Simulation summary

* BiPaO4 (space group Pmmn): BEEF-vdW calculated min. direct gap 2.40 eV
* AgZnScSe3 (space group R3m): hybrid DFT (HSE06) calculated min. direct gap 1.86 eV
* matlockite-type SrBrF (space group P4/nmm): hybrid DFT (HSE06) calculated min. direct gap 6.46 eV
* Na2MgSnS4 (space group I-4): hybrid DFT (HSE06) calculated min. direct gap 3.44 eV
* KYO2 (space group P63/mmc): hybrid DFT (HSE06) calculated min. direct gap 5.71 eV, density ρ 4.14 g/cm3, energy relative to the most stable decomposition products -122 meV/atom
* NaAcTi2O6 (space group R3): rev-vdW-DF2 calculated min. direct gap 2.20 eV
* Rb2BaHg2F4 (space group Cmmm): r2SCAN+rVV10 calculated min. direct gap 0.54 eV
* RbBaLaTi3O9 (space group Cm): hybrid DFT (HSE06) calculated min. direct gap 3.87 eV
* Rb2KAu3Sb2 (space group R-3m): hybrid DFT (HSE06) calculated min. direct gap 1.71 eV
* SrSc2Se4 (space group P2/m): hybrid DFT (HSE06) calculated min. direct gap 1.60 eV
* alpha-Na3PO4 (space group P-421c): DFT (r2SCAN) calculated min. direct gap 5.08 eV
* lanthanum indium oxide (space group R3c): hybrid DFT (HSE06) calculated min. direct gap 4.38 eV, density ρ 7.01 g/cm3, energy relative to the most stable decomposition products 31 meV/atom
* CsAu(OH)2 (space group C2): DFT (r2SCAN) calculated min. direct gap 3.84 eV
* LaBO3 (space group Pnma): hybrid DFT (HSE06) calculated min. direct gap 6.72 eV
* PbCu2O2 (space group C2/c): hybrid DFT (HSE06) calculated min. direct gap 1.70 eV; vs observed: band gap = 1.7 eV (powder, optical measurement)
* tantalum dioxide bromide (space group Cmcm): HSE06+D3 calculated min. direct gap 2.81 eV, density ρ 7.29 g/cm3, energy relative to the most stable decomposition products -23 meV/atom
* rubidium magnesium trifluoride (space group P63/mmc): r2SCAN+rVV10 calculated min. direct gap 7.68 eV
* Ag2MnCl4 (space group Cmmm): HSE06+D3 calculated min. direct gap 3.00 eV, density ρ 4.26 g/cm3
* YCuOSe (space group P4/nmm): HSE06+D3 calculated min. direct gap 2.66 eV, density ρ 6.58 g/cm3, energy relative to the most stable decomposition products -34 meV/atom; vs observed: optical gap = 2.58 eV (polycrystal, bulk sample)
* ordered InSe0.5S0.5 (space group P4/nmm): hybrid DFT (HSE06) calculated min. direct gap 1.57 eV
* CsAs4O6Cl (space group P6/mmm): hybrid DFT (HSE06) calculated min. direct gap 4.86 eV
* lithium yttrium bromide (space group C2/m): hybrid DFT (HSE06) calculated min. direct gap 5.31 eV
* Hg2BOF3 (space group Cm): hybrid DFT (HSE06) calculated min. direct gap 3.47 eV
* disilicon dinitride oxide (space group Pbcn): hybrid DFT (HSE06) calculated min. direct gap 6.70 eV
* CuScTe2 (space group P63mc): DFT-PBE calculated min. direct gap 0.72 eV
* NaSnAs (space group P63mc): DFT (r2SCAN) calculated min. direct gap 0.85 eV; vs observed: smallest direct gap = 0.76 eV (powder, diffuse reflectance)
* RbLiGe2I6 (space group R3): hybrid DFT (HSE06) calculated min. direct gap 2.76 eV, calculated E_g (with SOC) 2.64 eV
* β-hafnium chloronitride: hybrid DFT (HSE06) calculated min. direct gap 3.64 eV; vs observed: smallest direct gap = 4.0 eV (powder, optical spectroscopy)
* HgInF4 (space group P-1): hybrid DFT (HSE06) calculated min. direct gap 4.36 eV, density ρ 5.59 g/cm3, energy relative to the most stable decomposition products 14 meV/atom
* TlCuO (space group Cmcm): hybrid DFT (HSE06) calculated min. direct gap 1.25 eV
* AlCr3N4 (space group Pm-3m): hybrid DFT (HSE06) calculated min. direct gap 2.20 eV
* Sr2PH (space group Fm-3m): r2SCAN+rVV10 calculated min. direct gap 2.53 eV